Crystal, Symmetry, System, Theory, Remark, Result, measured
CuAl3PN5, P21, -, r²SCAN, -, r2SCAN electronic dielectric constant 4.81, -
Ta₂NbCo₃Si₃, "Pnma, orthorhombic", "(001)-oriented surface, spin-unpolarized", r²SCAN, -, specific surface energy 3.1 J/m², -
Mg₂₆SnSe₂₇, "F-43m, cubic", -, HSEsol, -, formation enthalpy -1.3 eV per atom, -
1T-MnO2, P-3m1, -, r2SCANh, -, calculated minimum direct energy gap 3.53 eV; mass density 4.38 g cm⁻³; E_compound − E_competing phases 73 meV/atom, "MnO2 (P42/mnm): band gap = 0.26 eV (powder); MnO2 (β, polianite, P42/mnm): density = 5.2 g/cm³ (well-formed crystals)"
SrS, F-43m, -, r2SCANh, -, volume 37 Å^3/atom, SrS (Fm-3m): volume = 27.27 Å³/atom (diffraction)
Ta2Nb4AuIn, Pmma, -, r²SCAN, -, mass density 11.78 g cm⁻³; E_compound − E_competing phases 86 meV/atom; energy of cohesion 5.96 eV per atom; density of states at the Fermi energy 0.72 per eV per atom, -
Ti₂P₃, "R-3m, rhombohedral", (10-17)-oriented surface, r²SCAN, -, specific surface energy 1.0 J/m², -
TaPd₉In₂, "P4/mmm, tetragonal", point defect Cᵢ, r²SCAN, -, binding energy (BE) of one additional C atom -1.09 eV; relaxation volume of one C interstitial 6.8 Å3; change in the cell's net magnetic moment due to a single carbon interstitial 0.00 Bohr magnetons, -
Y₄Bi₂O, "I4/mmm, tetragonal", -, r2SCAN+rVV10, -, volume 25 Å^3/atom, -
MgTi₂CN₂, "P-3m1, trigonal", -, r²SCAN, -, mass density 4.47 g cm⁻³; E_compound − E_competing phases 38 meV/atom; energy of cohesion 6.06 eV per atom; density of states at the Fermi energy 0.09 per eV per atom, -
Pd2CuSb, Fm-3m, (110) surface, r²SCAN, -, specific surface energy 0.9 J/m², -
Cu₂Ti₅O₁₂, "P-1, triclinic", -, r2SCAN+U+rVV10, -, calculated band gap 1.9 eV, -
Li₂Mg₂₂N₇F₂₅, "P4/mmm, tetragonal", gap: HSE06, "the Bethe-Salpeter equation (on r2SCAN's bands, from HSE06's gap)", -, energy of the lowest optically active exciton (with Eg from HSE06) 4.23 eV, -
LuAg₃Sb₂S₆, "R3, rhombohedral", (11-23)-oriented surface, r2SCAN+rVV10, -, specific surface energy 0.4 J/m², -
HgW₂S₄, "P-3m1, trigonal", -, r²SCAN, -, formation enthalpy -0.8 eV per atom, -
CsKLi4Se2S, P4/nmm, -, HSE06, -, formation enthalpy -1.3 eV per atom, -
Gd₂Ir₃Si, "R-3m, rhombohedral", point defect Hᵢ, r²SCAN, -, binding energy (BE) of one additional H atom -0.02 eV; relaxation volume of one H interstitial 4.2 Å3; change in the cell's net magnetic moment due to a single hydrogen interstitial 0.03 Bohr magnetons, -
KSr2ThRhZn3, P3m1, -, r²SCAN, -, mass density 4.61 g cm⁻³; E_compound − E_competing phases 66 meV/atom; energy of cohesion 2.86 eV per atom; density of states at the Fermi energy 0.84 per eV per atom, -
CaMn(BO₃)₂, "R-3, rhombohedral", -, HSE06, -, calculated minimum direct energy gap 3.92 eV, -
Ni₂SnI₆, "R3m, rhombohedral", -, r2SCAN+rVV10, -, mass density 5.58 g cm⁻³; E_compound − E_competing phases 47 meV/atom; energy of cohesion 2.80 eV per atom, -
Co₃IrPd₄, "P-3m1, trigonal", -, r²SCAN, -, largest local moment 2.19 Bohr magnetons; volume magnetization μ0M 0.91 T; Fermi-level spin polarization magnitude 63 %; energy advantage of parallel spin alignment over the best alternative arrangement 11 meV per magnetic atom, -
NbWS3Cl, P3m1, -, HSE06+D3, -, calculated band gap 1.1 eV, -
Zr₂₇O₁₁, "P321, trigonal", -, r²SCAN, -, formation enthalpy -1.7 eV per atom, -
Ga₃RhO₆, "P2₁/c, monoclinic", (100)-oriented surface, r²SCAN, -, energy change upon H₂O adsorption on a metal or metalloid ion -1.26 eV; energy change upon NH₃ adsorption on a metal or metalloid ion -1.79 eV; cation-site adsorption energy of H₂O relative to that of NH₃ 0.53 eV, -
MoB₂O₆, "C2, monoclinic", "(001)-oriented surface, on: cation", r2SCAN+U, -, energy change upon H₂O adsorption on a metal or metalloid ion -0.69 eV; energy change upon NH₃ adsorption on a metal or metalloid ion -1.15 eV; cation-site adsorption energy of H₂O relative to that of NH₃ 0.46 eV, -
Sc2AsP, R-3m, (10-14) surface, LDA, -, specific surface energy 0.9 J/m², -
Hf₂Zr₂N₅H, "C2, monoclinic", (001)-oriented surface, GGA-PBEsol, -, specific surface energy 1.8 J/m², -
Ca₃CeAgV₃O₁₃, "P-1, triclinic", "(010)-oriented surface, on: anion", r2SCAN+U, -, anion-site hydrogen adsorption energy ΔE_ads -1.03 eV, -
LiCaAlN₂, "Pmc2₁, orthorhombic", -, r²SCAN, -, shear elastic modulus 66 GPa; tensile modulus 166 GPa, -
Bi₁₁CmGe₁₂Te₃₆, "P321, trigonal", -, r2SCAN+rVV10, the magnetic order is undecided, largest local moment 6.86 Bohr magnetons; volume magnetization μ0M 0.04 T; energy advantage of parallel spin alignment over the best alternative arrangement 0.0 meV per magnetic atom, -
Nb₃AsS₆, "P6₃/mcm, hexagonal", (0001)-oriented surface, r²SCAN, -, ionization potential (IP) 4.5 eV, -
CuAl₅O₉, "P-3, trigonal", -, HSE06, -, calculated minimum direct energy gap 2.91 eV, -